{"compound": "InGaSb2", "space_group": "P3m1, #156", "method": "revPBE+D3(BJ)", "volume [A^3/atom]": 31.4}
{"compound": "Zn2Cl3Br", "space_group": "P3m1, #156", "method": "r2SCAN+D3(BJ)", "computed smallest valence-to-conduction band gap at the same k-point [eV]": 3.974}
{"compound": "PtPd2NiSi4", "space_group": "Pm", "method": "SevenNet-l3i5 (machine-learned potential)", "softest optical mode frequency at q = 0 (negative if unstable) [cm-1]": 48.76}
{"compound": "Au3Ag2In2Sn3", "space_group": "Pm, #6", "system": "at 6 GPa", "method": "GGA-PBEsol", "volume [A^3/atom]": 20.4}
{"compound": "hafnium zirconate (HfZrO4)", "space_group": "Cmmm, #65", "method": "GGA-PBE", "longest Zr–neighbour distance in the first coordination sphere [angstrom]": 2.122}
{"compound": "Sn3SiO8", "space_group": "Cmmm, #65", "method": "LAK", "remark": "doubtful: it includes the strain energy of another functional's geometry", "heat of formation [eV per atom]": -2.12}
{"compound": "CdSnSe2", "space_group": "P-6m2, #187", "method": "r2SCAN+rVV10", "density of states within about 0.2 eV of the Fermi energy [states/eV per atom]": 0.198}
{"compound": "V2Pb2O6F", "space_group": "P1, #1", "method": "r²SCAN", "maximum local spin moment [μ_B]": 0.990}
{"compound": "Ba2ZrTiO6", "space_group": "Pmm2, #25", "system": "biaxially strained by +3% in the (001) plane", "method": "PET-MAD-S 1.6 (machine-learned potential)", "volume [A^3/atom]": 14.5}
{"compound": "WGeSi", "space_group": "Cm, #8", "method": "r²SCAN", "volume [A^3/atom]": 14.2}
{"compound": "AlInN2", "space_group": "P3m1, #156", "method": "GGA-PBE", "volume [A^3/atom]": 13.2}
{"compound": "Zn2PH", "space_group": "P-6m2, #187", "system": "at 2 GPa", "method": "r²SCAN", "remark": "doubtful: the average over energy may be far from the value at the Fermi level itself, and can even change the other way", "density of states within about 0.2 eV of the Fermi energy [states/eV per atom]": 0.032}
{"compound": "Sr2TiSnO6", "space_group": "Fm-3m", "method": "PET-OMat-S (machine-learned potential)", "volume [A^3/atom]": 13.1}
{"compound": "Sn5S3Se7", "space_group": "P3m1, #156", "system": "biaxially strained by +3% in the (0001) plane", "method": "rev-vdW-DF2", "remark": "doubtful: the gap is so narrow that the bands may be crossed or inverted", "computed band-gap energy [eV]": 0.12}
{"compound": "TiIrO4", "space_group": "I-4m2", "system": "+1% uniaxial strain along [110]", "method": "SCAN", "density of states within about 0.2 eV of the Fermi energy [states/eV per atom]": 0.576}
{"compound": "WSSe", "system": "atomically thin sheet, +0.8% in-plane biaxial strain", "method": "HSE06@PBE", "remark": "doubtful", "E_vac − E_VBM [eV]": 5.26}
{"compound": "BiRuFe2O6", "space_group": "R3, #146", "method": "GGA-PBE", "density of states within about 0.2 eV of the Fermi energy [states/eV per atom]": 0.500, "spin polarisation near the Fermi level [%]": -90.92, "maximum local spin moment [μ_B]": 3.678}
{"compound": "TaNb2MoCo8", "space_group": "R3m, #160", "system": "biaxially strained by +2% in the (0001) plane", "method": "MACE-MPA-0 (machine-learned potential)", "ΔE vs. the undeformed cell [meV atom⁻¹]": 10.46, "mean in-plane stress (negative in compression) [GPa]": 6.508}
{"compound": "calcium trisulfide (CaS3)", "space_group": "Pmm2, #25", "method": "optB86b-vdW", "remark": "doubtful", "density of states within about 0.2 eV of the Fermi energy [states/eV per atom]": 0.164}
{"compound": "dibismuth tritelluride (Bi2Te3)", "space_group": "R-3m, #166", "experimental value": "smallest direct gap = 0.18 eV", "method": "PBE+D4", "computed smallest valence-to-conduction band gap at the same k-point [eV]": 0.256}
{"compound": "Re3B", "space_group": "Cmcm, #63", "system": "uniaxially strained by -1% along [100]", "experimental value": "unstrained Re3B (Cmcm): volume = 12.21 Å³/atom (diffraction)", "method": "GGA-PBEsol", "volume [A^3/atom]": 12.2}
{"compound": "AuMnSb", "space_group": "I-4m2, #119", "method": "LDA", "heat of formation [eV per atom]": 0.25}
{"compound": "Nb3WO8", "space_group": "P2/m, #10", "method": "SevenNet-l3i5 (machine-learned potential)", "volume [A^3/atom]": 12.3}
{"compound": "strontium digallide (SrGa2)", "space_group": "P6/mmm, #191", "system": "-4.5% [1-100] uniaxial strain, lateral dimensions fixed", "method": "PET-MAD-S 1.6 (machine-learned potential)", "softest optical mode frequency at q = 0 (negative if unstable) [cm-1]": 92.93}
{"compound": "BaGa2As2", "space_group": "P21/c, #14", "system": "biaxially strained by -1.2% in the (001) plane", "experimental value": "unstrained BaGa2As2 (P21/c): volume = 25.62 Å³/atom (200 K, diffraction)", "method": "GGA-PBE", "volume [A^3/atom]": 26.5}
{"compound": "LiMnF4", "space_group": "I41/amd, #141", "method": "PBE+U", "remark": "not the ground state", "maximum local spin moment [μ_B]": 3.832}
{"compound": "MgZn5O6", "space_group": "Cm", "system": "-3% uniaxial strain along [100]", "method": "WC", "computed smallest valence-to-conduction band gap at the same k-point [eV]": 1.085}
{"compound": "pyrochlore Gd2Mo2O7", "experimental value": "ordered moment = 5.7 μB (pyrochlore, for Gd, saturation value, neutron diffraction)", "method": "GGA-PBEsol", "density of states within about 0.4 eV of the Fermi energy [states/eV per atom]": 0.478, "spin polarisation near the Fermi level [%]": 18.03, "maximum local spin moment [μ_B]": 6.796}
{"compound": "CoPt3Cu2", "space_group": "P3m1", "system": "-4.5% biaxial strain in the (11-20) plane, other dimensions held", "method": "GGA-PBEsol", "density of states within about 0.2 eV of the Fermi energy [states/eV per atom]": 0.703, "spin polarisation near the Fermi level [%]": -35.27, "maximum local spin moment [μ_B]": 1.714, "mean in-plane stress (negative in compression) [GPa]": -31.53}
{"compound": "orthorhombic ZnGeN2", "space_group": "Pna21", "system": "-1.5% uniaxial strain along [010]", "method": "GGA-PBE", "longest Zn–neighbour distance in the first coordination sphere [angstrom]": 2.063, "mean strain normal to the load axis [%]": 0.369}
{"compound": "HfGeN2", "space_group": "C2/m, #12", "method": "PET-MAD-S 1.6 (machine-learned potential)", "remark": "without LO-TO splitting", "highest phonon wavenumber at q = 0 (without LO–TO splitting) [cm-1]": 822}
{"compound": "Mn3FeNi12", "space_group": "P4/mmm, #123", "system": "biaxially strained by +4.5% in the (001) plane", "method": "LDA", "total magnetic moment per atom [μ_B/atom]": 1.07}